DFT results

- AgH (P6_3mc): PBEsol volume 10.8 Å³/atom
- klockmannite CuSe (P63/mmc), +2% uniaxial strain along [0001]: PET-OMAD-S (machine-learned potential) volume 19.7 Å³/atom; vs experimental value: unstrained CuSe (P63/mmc): volume 19.31 Å³/atom (diffraction)